DFT results

We ran MEAM (force field) on the Ni-Pd compound Ni3Pd [P63/mmc, No. 194] and found that its polycrystalline shear modulus in the Voigt-Reuss-Hill approximation is 77.66 GPa, its isotropic Young's modulus in the Voigt–Reuss–Hill (VRH) scheme is 204.6 GPa, its relative total energy (Fm-3m phase taken as zero) is -145.6 meV/atom, its Poisson's ratio νH in the Hill approximation is 0.317, its polycrystalline longitudinal elastic wave velocity vl is 5.466 km/s and its polycrystalline shear wave velocity is 2.828 km/s.
We ran MACE-MPA-0 (machine-learned potential) on SnSiO4 [F-43m, No. 216] and found that its polycrystalline shear modulus in the Voigt-Reuss-Hill approximation is 25.42 GPa, its isotropic Young's modulus in the Voigt–Reuss–Hill (VRH) scheme is 70.34 GPa, its elastic constant C11 is 117.0 GPa, its elastic constant C12 is 92.66 GPa and its elastic constant C44 is 41.38 GPa.
We ran rigid-ion Morse (force field) on BaSrZrSnO6 [P42/mmc, No. 131] and found that its polycrystalline shear modulus in the Voigt-Reuss-Hill approximation is 93.75 GPa, its isotropic Young's modulus in the Voigt–Reuss–Hill (VRH) scheme is 236.6 GPa, its highest Γ-point phonon frequency of the simulation cell is 904.3 cm⁻¹, its energy per atom referenced to the F-43m atomic arrangement is -1.687 meV/atom, its Poisson's ratio νH in the Hill approximation is 0.262 and its polycrystalline longitudinal elastic wave velocity vl is 6.832 km/s.
We ran DFT (PBE) on In3GaP2As2 [R3m, No. 160] and found that its polycrystalline shear modulus in the Voigt-Reuss-Hill approximation is 30.66 GPa, its isotropic Young's modulus in the Voigt–Reuss–Hill (VRH) scheme is 77.80 GPa, its elastic constant C11 is 102.0 GPa, its elastic constant C12 is 35.54 GPa, its elastic constant C13 is 29.38 GPa and its elastic constant C33 is 112.4 GPa.
When GeSSe [P3m1, No. 156] is calculated with PBE+D3(BJ), the polycrystalline shear modulus in the Voigt-Reuss-Hill approximation is 22.21 GPa, the isotropic Young's modulus in the Voigt–Reuss–Hill (VRH) scheme is 56.06 GPa, the elastic constant C11 is 126.9 GPa, the elastic constant C12 is 42.80 GPa, the elastic constant C13 is 16.13 GPa and the elastic constant C33 is 33.40 GPa.
We ran MACE-MPA-0 (machine-learned potential) on Al2InGaO6 (aluminum indium gallium oxide) [R3, No. 146] and found that its polycrystalline shear modulus in the Voigt-Reuss-Hill approximation is 94.74 GPa, its isotropic Young's modulus in the Voigt–Reuss–Hill (VRH) scheme is 244.7 GPa, its elastic constant C11 is 355.3 GPa, its elastic constant C12 is 155.9 GPa, its elastic constant C13 is 108.5 GPa and its elastic constant C33 is 312.8 GPa.
When ZrN (zirconium nitride) [Fm-3m, No. 225] (constrained to the TiN lattice) is calculated with MACE-MPA-0 (machine-learned potential), the polycrystalline shear modulus in the Voigt-Reuss-Hill approximation is 213.5 GPa, the isotropic Young's modulus in the Voigt–Reuss–Hill (VRH) scheme is 579.6 GPa, the elastic constant C11 is 1353 GPa, the elastic constant C12 is 339.1 GPa, the elastic constant C44 is 108.9 GPa and the Poisson's ratio νH in the Hill approximation is 0.357. In the lab, unstrained ZrN (fcc, Fm-3m) shows a Young's modulus of 510 GPa. In the lab, unstrained ZrN (rock salt, Fm-3m) shows a shear modulus of 153 GPa (average shear modulus).
We ran PET-OMat-S (machine-learned potential) on In8NAs4Sb3 [P3m1] and found that its polycrystalline shear modulus in the Voigt-Reuss-Hill approximation is 13.08 GPa, its isotropic Young's modulus in the Voigt–Reuss–Hill (VRH) scheme is 35.64 GPa, its elastic constant C11 is 56.56 GPa, its elastic constant C12 is 42.48 GPa, its elastic constant C13 is 27.13 GPa and its elastic constant C33 is 84.93 GPa.
When BC8 Si is calculated with DFT (r2SCAN) (remark: doubtful), the polycrystalline shear modulus in the Voigt-Reuss-Hill approximation is 68.96 GPa, the isotropic Young's modulus in the Voigt–Reuss–Hill (VRH) scheme is 165.9 GPa, the Poisson's ratio νH in the Hill approximation is 0.203, the theoretical Vickers hardness (Hv, empirical model) is 10.41 GPa, the polycrystalline longitudinal elastic wave velocity vl is 8.525 km/s and the polycrystalline shear wave velocity is 5.205 km/s. In experiments on Si (Fd-3m), the shear modulus is 66.6 GPa (isotropic aggregate from single-crystal elastic data), the Young's modulus is 161 GPa (polycrystal), the Poisson's ratio is 0.27 (single crystal, in (100) plane), the Vickers hardness is 12 GPa and the longitudinal speed of sound is 9 km/s (293 K). In experiments on Si (cubic, Fd-3m), the transverse speed of sound is 5.3 km/s.
We ran PET-MAD-S 1.6 (machine-learned potential) on Ti2VC2Si [P63mc, No. 186] and found that its polycrystalline shear modulus in the Voigt-Reuss-Hill approximation is 125.0 GPa, its isotropic Young's modulus in the Voigt–Reuss–Hill (VRH) scheme is 305.6 GPa, its elastic constant C11 is 319.6 GPa, its elastic constant C12 is 100.9 GPa, its elastic constant C13 is 123.1 GPa and its elastic constant C33 is 318.4 GPa.
When the Mn-Co-Pt compound MnCoPt6 [Pmm2, No. 25] is calculated with MACE-MPA-0 (machine-learned potential), the polycrystalline shear modulus in the Voigt-Reuss-Hill approximation is 60.22 GPa and the isotropic Young's modulus in the Voigt–Reuss–Hill (VRH) scheme is 165.0 GPa.
We ran PET-OMat-S (machine-learned potential) on the Th-Ga compound ThGa [Cmcm, No. 63] (constrained to the ThAl lattice) and found that its polycrystalline shear modulus in the Voigt-Reuss-Hill approximation is 33.72 GPa, its isotropic Young's modulus in the Voigt–Reuss–Hill (VRH) scheme is 86.52 GPa, its Poisson's ratio νH in the Hill approximation is 0.283, its polycrystalline longitudinal elastic wave velocity vl is 3.449 km/s, its polycrystalline shear wave velocity is 1.898 km/s and its Debye temperature (elastic) is 210.6 K.
We ran SevenNet-0 (machine-learned potential) on Li2VInO4 (lithium vanadium indium oxide) [P2/m, No. 10] and found that its polycrystalline shear modulus in the Voigt-Reuss-Hill approximation is 36.12 GPa and its isotropic Young's modulus in the Voigt–Reuss–Hill (VRH) scheme is 96.60 GPa.
We ran MACE-MPA-0 (machine-learned potential) on LuYAl2O6 (lutetium yttrium aluminum oxide) [Fm-3m, No. 225] and found that its polycrystalline shear modulus in the Voigt-Reuss-Hill approximation is 137.4 GPa, its isotropic Young's modulus in the Voigt–Reuss–Hill (VRH) scheme is 334.3 GPa, its elastic constant C11 is 367.1 GPa, its elastic constant C12 is 111.7 GPa and its elastic constant C44 is 144.2 GPa.
When Mn2CoCuGe2 (manganese cobalt copper germanide) [P-6m2, No. 187] is calculated with MACE-MPA-0 (machine-learned potential), the polycrystalline shear modulus in the Voigt-Reuss-Hill approximation is 54.11 GPa, the isotropic Young's modulus in the Voigt–Reuss–Hill (VRH) scheme is 140.9 GPa, the elastic constant C11 is 237.4 GPa, the elastic constant C12 is 116.5 GPa, the elastic constant C13 is 55.34 GPa and the elastic constant C33 is 171.8 GPa.
We ran PET-OMat-S (machine-learned potential) on alpha-quartz SiO2 [P3121, No. 152] and found that its polycrystalline shear modulus in the Voigt-Reuss-Hill approximation is 42.82 GPa, its isotropic Young's modulus in the Voigt–Reuss–Hill (VRH) scheme is 93.74 GPa, its elastic constant C11 is 88.75 GPa, its elastic constant C12 is 7.16 GPa, its elastic constant C13 is 15.03 GPa and its elastic constant C33 is 95.92 GPa. As measured, it has a shear modulus of 45 GPa (quartz), a Young's modulus of 76 GPa (quartz, single crystal, whisker, tensile along whisker axis), a C11 of 86.7 GPa (α quartz, single crystal, constant electric field), a C12 of 7 GPa (quartz, single crystal, 293 K), a C13 of 11.91 GPa (quartz, trigonal, single crystal, 298 K) and a C33 of 106.1 GPa (quartz, single crystal).
We ran PET-OMat-S (machine-learned potential) on the Mn-Sn-Bi compound Mn6SnBi [P-6m2, No. 187] and found that its polycrystalline shear modulus in the Voigt-Reuss-Hill approximation is 79.58 GPa, its isotropic Young's modulus in the Voigt–Reuss–Hill (VRH) scheme is 200.0 GPa, its elastic constant C11 is 204.8 GPa, its elastic constant C12 is 55.49 GPa, its elastic constant C13 is 97.84 GPa and its elastic constant C33 is 407.0 GPa.
When the Sr-Hf-Pb-Bi compound Sr2Hf2Pb2Bi [Cc, No. 9] is calculated with PET-OMAD-S (machine-learned potential), the polycrystalline shear modulus in the Voigt-Reuss-Hill approximation is 16.07 GPa, the isotropic Young's modulus in the Voigt–Reuss–Hill (VRH) scheme is 43.05 GPa, the Poisson's ratio νH in the Hill approximation is 0.339, the polycrystalline longitudinal elastic wave velocity vl is 2.651 km/s, the polycrystalline shear wave velocity is 1.308 km/s and the Debye temperature (elastic) is 142.0 K.
We ran EAM (force field) on hcp Pd and found that its polycrystalline shear modulus in the Voigt-Reuss-Hill approximation is 50.12 GPa, its isotropic Young's modulus in the Voigt–Reuss–Hill (VRH) scheme is 138.5 GPa, its elastic constant C11 is 277.9 GPa, its elastic constant C12 is 172.9 GPa, its elastic constant C13 is 136.4 GPa and its elastic constant C33 is 304.1 GPa. As measured, Pd (Fm-3m) has a shear modulus of 44.1 GPa (polycrystal, 293 K). As measured, Pd (fcc, Fm-3m) has a Young's modulus of 124 GPa.
When Zr4C3N [Pm-3m, No. 221] is calculated with PET-OMat-S (machine-learned potential), the polycrystalline shear modulus in the Voigt-Reuss-Hill approximation is 162.1 GPa, the isotropic Young's modulus in the Voigt–Reuss–Hill (VRH) scheme is 390.2 GPa, the elastic constant C11 is 459.3 GPa, the elastic constant C12 is 99.14 GPa and the elastic constant C44 is 151.1 GPa.
When ScAlN2 (scandium aluminum nitride) [P3m1, No. 156] is calculated with DFT (PBEsol), the polycrystalline shear modulus in the Voigt-Reuss-Hill approximation is 64.14 GPa, the isotropic Young's modulus in the Voigt–Reuss–Hill (VRH) scheme is 170.6 GPa, the elastic constant C11 is 270.6 GPa, the elastic constant C12 is 119.3 GPa and the elastic constant C13 is 131.9 GPa.
When WSeO6 [P4/mmm, No. 123] is calculated with MACE-MPA-0 (machine-learned potential), the polycrystalline shear modulus in the Voigt-Reuss-Hill approximation is 94.83 GPa, the isotropic Young's modulus in the Voigt–Reuss–Hill (VRH) scheme is 228.3 GPa, the elastic constant C11 is 428.2 GPa, the elastic constant C12 is 22.19 GPa, the elastic constant C13 is -17.42 GPa and the elastic constant C33 is 339.2 GPa.
We ran MACE-MPA-0 (machine-learned potential) on VHfCN [R3m, No. 160] and found that its polycrystalline shear modulus in the Voigt-Reuss-Hill approximation is 133.0 GPa, its isotropic Young's modulus in the Voigt–Reuss–Hill (VRH) scheme is 337.9 GPa, its elastic constant C11 is 420.9 GPa, its elastic constant C12 is 149.8 GPa, its elastic constant C13 is 153.8 GPa and its elastic constant C33 is 448.1 GPa.
We ran DFT (PBE) on NbN [I41md] and found that its polycrystalline shear modulus in the Voigt-Reuss-Hill approximation is 232.8 GPa, its isotropic Young's modulus in the Voigt–Reuss–Hill (VRH) scheme is 560.0 GPa, its elastic constant C11 is 687.5 GPa, its elastic constant C12 is 143.1 GPa and its elastic constant C13 is 139.4 GPa. Experiment gives NbN (hexagonal epsilon-NbN, P63/mmc) a shear modulus of 200.5 GPa (ceramic, 300 K, ultrasonic interferometry). Experiment gives NbN (hexagonal) a Young's modulus of 480 GPa.